trigonal Hg1 Te2 Zn1 (space group P3m1) was studied in HSE, where its calculated energy band gap equals 0.71 eV.
trigonal C1 Si1 (space group P3m1) (+3% biaxial strain parallel to (11-20)) was studied in HSEsol, where its calculated energy band gap equals 2.28 eV. Experimentally, unstrained C1 Si1 (6-layer polytype, P63mc) has a band gap of 3.02 eV (an indirect gap, less the exciton's binding energy, at 4.2 K, by photoluminescence).
tetragonal Ti2 Zn1 Zr3 (space group P4/mmm) was studied in r²SCAN+D3(BJ)-ATM, where its calculated energy band gap equals 0.00 eV.
monoclinic As3 Sr1 (space group C2/m) was studied in r²SCAN, where its calculated energy band gap equals 0.53 eV.
Within LDA (VWN), tetragonal Ca1 Cd1 F4 (space group P4/mmm) is found to have a calculated energy band gap of 3.98 eV.
SrFeCoSi2 (space group I-4m2) (+2.25% biaxial strain in the (001) plane) was studied in r²SCAN, where its calculated energy band gap equals 0.00 eV.
Within HISS+SOC, monoclinic Ge2 P3 Sb1 Zn2 (space group C2) is found to have a calculated energy band gap of 1.70 eV.
orthorhombic Al3 In1 Sb4 (space group Pmm2) (+1.6% axial strain in the [100] direction) was studied in HSE, where its calculated energy band gap equals 1.36 eV.